ScBN2 [C2/m] (-1.2% biaxial strain in the (001) plane) was studied in PBE, where its theoretical bandgap energy equals 0.0 eV.
CoNiAl2 [P4/mmm] was studied in rSCAN, where its theoretical bandgap energy equals 0.0 eV.
Within HSE06@PBE, In4SeS3 [No. 6] is found to have a theoretical bandgap energy of 1.3 eV.
Within B3LYP, CsSnIBr2 [P4/mmm] (+2% uniaxial strain along [110], other dimensions held) is found to have a theoretical bandgap energy of 1.6 eV. In the lab, unstrained CsSnIBr2 (alloy, Pm-3m) shows a band gap of 1.65 eV (optical absorption onset).
cubic SrTiO3 [Pm-3m] was studied in HSE06, where its theoretical bandgap energy equals 3.2 eV. In the lab, it shows a band gap of 3.2 eV (powder, photoelectrochemical photocurrent spectrum).
Within HSE06@PBE, AgNaClBr [No. 160] ((0001) in-plane biaxial strain of +3%) is found to have a theoretical bandgap energy of 3.5 eV.
Within HSEsol, Ge3Si5 [Pm] (-1.6% uniaxial strain along [100]) is found to have a theoretical bandgap energy of 0.6 eV.
Co2CaO4 [No. 59] was studied in LDA, where its theoretical bandgap energy equals 0.8 eV.
Within LDA, marcasite-type ruthenium diphosphide [No. 58] is found to have a theoretical bandgap energy of 0.4 eV. Experiment gives it an optical gap of 0.8 eV (single crystal, 298 K, contains 0.85 wt% Sn from flux, optical absorption edge).
Al3GaN4 [No. 215] ((001) in-plane biaxial strain of -3%) was studied in PBE, where its theoretical bandgap energy equals 3.3 eV. When Al0.75Ga0.25N (alloy, wurtzite, P63mc) is measured, the band gap is 5.25 eV (film, 300 K, deep-UV photoluminescence).
Within optB86b-vdW, Ru2Pt [R32] is found to have a theoretical bandgap energy of 0.0 eV.
sodium tetrachloroindate [No. 166] (P = 4.5 GPa) was studied in HSE06@PBE, where its theoretical bandgap energy equals 3.3 eV.
TiMoRu6 [P-6m2] (+1.6% biaxial strain in the (11-20) plane, other dimensions held) was studied in PBEsol, where its theoretical bandgap energy equals 0.0 eV.
CdZnTeSe [R3m] (+2.4% shear strain between [1-100] and [0001]) was studied in PBE+D3(BJ), where its theoretical bandgap energy equals 0.8 eV.
Sn4Cu3Au [No. 51] was studied in LDA, where its theoretical bandgap energy equals 0.0 eV.
Within optB88-vdW, Hf2Cu2RbCsN4 [No. 121] ((001) in-plane biaxial strain of +1.5%) is found to have a theoretical bandgap energy of 0.2 eV.
GeZrO4 [No. 7] (in the HfZrO4 lattice) was studied in r2SCANh, where its theoretical bandgap energy equals 4.2 eV.
willemite-II silicon nitride [No. 220] was studied in r2SCAN+D3(BJ), where its theoretical bandgap energy equals 4.7 eV. As measured, Si3N4 (amorphous) has a band gap of 5.0 eV (approximate value).
Within LDA, SnPbS4 [I-4] is found to have a theoretical bandgap energy of 0.5 eV.
Within PBE0@PBE, NaO3Br [No. 198] is found to have a theoretical bandgap energy of 6.9 eV. When it is measured, the optical gap is 4.85 eV (single crystal, fundamental absorption, indirect transitions, optical absorption).
Within LDA, Ga5P2Bi3 [No. 44] ((100) in-plane biaxial strain of -3%) is found to have a theoretical bandgap energy of 0.0 eV.
Within r2SCAN, Nb2HfN3 [No. 123] (P = 4.5 GPa) is found to have a theoretical bandgap energy of 0.0 eV.
Pb2SSe [Pmm2] was studied in PBEsol (remark: doubtful: the gap is so narrow that the bands may be crossed or inverted), where its theoretical bandgap energy equals 0.0 eV. As measured, PbS0.5Se0.5 (alloy, Fm-3m) has a band gap of 0.33 eV (300 K).
Within HSE06, TiZrMg2S6 [No. 146] is found to have a theoretical bandgap energy of 2.0 eV.